Task: estimate the r²SCAN result for tetragonal LaCl₂ (space group I4/mmm, no. 139).
Answer: V/N 26.3 Å³ per atom

Task: estimate the r²SCAN result for ZrNi2Pt (space group I4/mmm).
Answer: density ρ 11.89 g/cc, decomposition energy ΔE_d (compound minus competing phases) 81 meV atom⁻¹, cohesive energy 5.80 eV atom⁻¹ and electronic DOS g(E_F) 0.45 per eV per atom

Q: What does HSE06 give for hexagonal CaGa₂P₂ (space group P6₃/mmc, no. 194)?
A: The calculated bandgap energy is 0.73 eV.

Q: What does a learned potential, Reuss's bound at 300 K, on a structure that the potential relaxed and DFT didn't give for Cu2Se (space group P43212)?
A: The Reuss bulk modulus at 300 K from a machine-learning interatomic potential is 77.5 GPa.

Q: What does HSE06 give for rhombohedral Pb₂CdTeO₆ (space group R3̄, no. 148)?
A: The calculated bandgap energy is 3.40 eV.

Q: What does r²SCAN give for NaCl-type ZrP?
A: The ρ(300 K) is 26.8 μΩ-cm.

Task: estimate the isotropic Eliashberg theory in PBEsol result for tetragonal BaIr₂As₂ (space group I4/mmm, no. 139).
Answer: superconducting T_c within the isotropic approximation to Eliashberg theory 2.3 K

Task: estimate the r²SCAN result for tetragonal TiMoB₂O₈ (space group I4̄m2, no. 119).
Answer: static dielectric constant κ 20.1

Q: What does r2SCAN+rVV10 give for CeCd2O2F4 (space group P-3m1)?
A: The magnetic moment is 0.00 μ_B/atom.

Task: estimate the r²SCAN result for tetragonal LaNbO₄ (space group I4₁/a, no. 88).
Answer: magnetic moment 0.00 μ_B/atom

Q: What does r2SCAN+rVV10 give for antifluorite Mg₂Si (remark: without LO-TO splitting)?
A: The maximum zone-center phonon frequency (no LO-TO splitting) is 287 cm⁻¹.
Experiment gives Mg2Si (Fm-3m) a highest zone-centre phonon of 266.9 cm⁻¹ (300 K, infrared-active TO mode).

Task: estimate the r²SCAN result for tetragonal MgPd₄In₂Si (space group P4/mmm, no. 123).
Answer: solar absorptance of a flat surface 33 %, −ε′/ε″ (800 nm) 1.14, optical reflectivity at a wavelength of 800 nm 74 %, light transmittance τ_v of a layer of thickness 10 nm under daylight illumination 38 % and difference in reflectivity between polarization directions at a wavelength of 800 nm 24 points

Q: What does GGA-PBEsol give for orthorhombic PdAsS (space group Pca2₁, no. 29)?
A: The density ρ is 6.82 g/cc and the electronic DOS g(E_F) is 0.57 per eV per atom.

Task: estimate the r2SCAN with spin-orbit coupling result for cubic IrSbTe (space group P2₁3, no. 198).
Answer: r2SCAN+SOC band gap 0.85 eV

Task: estimate the r2SCAN+rVV10 result for orthorhombic Rb₂Te₂ (space group Immm, no. 71).
Answer: calculated bandgap energy 0.82 eV

Q: What does r2SCAN, static, by perturbation theory give for orthorhombic Tl₂BiF₅ (space group Fmm2, no. 42)?
A: The powder average of the second-order non-linear coefficient d at zero frequency is 1.36 pm/V and the max. static d_eff (all polarizations parallel) is 2.20 pm/V.

Task: estimate the r²SCAN result for rhombohedral TeO₃ (space group R3̄c, no. 167).
Answer: ε_∞ 4.54, min ω_opt(Γ) 227 cm⁻¹ and highest zone-centre phonon wavenumber with the longitudinal-optical (LO) correction 873 cm⁻¹

Task: estimate the r²SCAN result for tetragonal SmMo₂Si₂C (space group P4/mmm, no. 123).
Answer: formation energy -0.49 eV atom⁻¹

Task: estimate the r²SCAN result for trigonal K₃Lu(BO₃)₂ (space group P3̄m1, no. 164).
Answer: magnetic moment 0.00 μ_B/atom

Q: What does r²SCAN give for orthorhombic LiBa₂(BO₃)F₂ (space group Pmc2₁, no. 26)?
A: The V/N is 13.8 Å³ per atom.

Task: estimate the DD-RSH-CAM with spin-orbit coupling result for TlBiSCl2 (space group Pnma).
Answer: calculated bandgap energy 2.45 eV

Task: estimate the r2SCAN+rVV10 result for alpha-quartz-type BeF₂.
Answer: magnetic moment 0.00 μ_B/atom

Task: estimate the r²SCAN result for Ag3S8 (space group R-3).
Answer: density ρ 4.22 g/cc, cohesive energy 2.90 eV atom⁻¹ and electronic DOS g(E_F) 0.684 per eV per atom

Task: estimate the HSE06 result for orthorhombic Sn₂OClF (space group Cmme, no. 67).
Answer: calculated minimum direct band gap 2.60 eV